Compound, Symmetry, Case, Theory, Remark, Highest optical phonon frequency at Γ [cm^-1], expt.
InPO4, I41/amd, -, GGA-PBEsol, without LO-TO splitting, 1027, -
VTaCSe2, P3m1, +1.5% biaxial strain in the (11-20) plane, r²SCAN+D3(BJ), without LO-TO splitting, 586, -
Ir2PtNi, I-4m2, +1.5% biaxial strain in the (001) plane, r²SCAN, without LO-TO splitting, 218, -
BaPtSi3, I4mm, -, HSE, without LO-TO splitting, 350, -
LuSc3N4, P4/mmm, -, GGA-PBEsol, without LO-TO splitting, 621, -
KTlS, P3m1, -, PET-OMat-S (machine-learned potential), without LO-TO splitting, 198, -
Ni2SnO4, Fd-3m, -, HSE, not the ground state; without LO-TO splitting, 718, -
Mg2Zn3CdS2Se4, P1, -1.5% biaxial strain in the (100) plane, PET-OMat-S (machine-learned potential), without LO-TO splitting, 345, -
RbCdP, P63/mmc, -, PET-OMAD-S (machine-learned potential), without LO-TO splitting, 267, -
TiPtPd2, P4/mmm, on the lattice of HfPtPd2, PET-OMAD-S (machine-learned potential), without LO-TO splitting, 177, -
Be2CuAlTe4, I-42m, at 3 GPa, HSE, without LO-TO splitting, 503, -
CaZnAl6, P4/mmm, -, GGA-PBEsol, without LO-TO splitting, 409, -
Hf2GaP, P63/mmc, -, GGA-PBEsol, without LO-TO splitting, 401, -
VRuIrPt, Pmmm, -, r²SCAN, without LO-TO splitting, 226, -
GaAl4PAs4, Imm2, at 6 GPa, GGA-PBEsol, without LO-TO splitting, 464, -
CaMgAu2, P4/mmm, +1.2% shear strain between [100] and [001], HISS, without LO-TO splitting, 232, -
WC-type MoP, -, +2.4% shear strain between [11-20] and [0001], r²SCAN, without LO-TO splitting, 426, "unstrained MoP (P-6m2): highest zone-centre phonon = 409 cm⁻¹ (single crystal, Raman at room temperature)"
Sn5Se3Te2, C2/m, -, PET-OMAD-S (machine-learned potential), without LO-TO splitting, 127, -
C11b Cr2Al, -, "+2% uniaxial strain along [100], other dimensions held", HSE12, without LO-TO splitting, 444, -
rock-salt GaN, -, -1% uniaxial strain along [001], GGA-PBEsol, without LO-TO splitting, 293, unstrained GaN (F-43m): highest zone-centre phonon = 552 cm⁻¹
B2Al2PSb2As, C2, -, r²SCAN, without LO-TO splitting, 600, -
Ag2Pb2S3, C2/m, on the lattice of Na2Pb2S3, LC-ωPBE, without LO-TO splitting, 257, -
V5Cu, Cmmm, -, GGA-PBEsol, without LO-TO splitting, 295, -
KBeSb, P63/mmc, -, PET-OMAD-S+D3(BJ) (machine-learned potential), without LO-TO splitting, 525, -
LaInTe2, R3m, -1% uniaxial strain along [11-20], r²SCAN, without LO-TO splitting, 134, -
CsRbCdSnCl6, R3, -, GGA-PBEsol, without LO-TO splitting, 260, -
Cd2AsI, I-42d, -, GGA-PBEsol, without LO-TO splitting, 245, -
HfZr4Se10, P-3m1, -, r²SCAN+rVV10, without LO-TO splitting, 266, -
Tl2HSCl, P4mm, -, GGA-PBEsol, without LO-TO splitting, 2483, -
Ta3W2, I4/mmm, -, HSE, without LO-TO splitting, 183, -
rhombohedral perovskite CsGeCl3, -, -, r²SCAN, without LO-TO splitting, 242, "highest zone-centre phonon = 237 cm⁻¹ (powder, unpolarised Raman)"
EuOH, R-3m, -3% biaxial strain in the (0001) plane, GGA-PBEsol, without LO-TO splitting, 954, -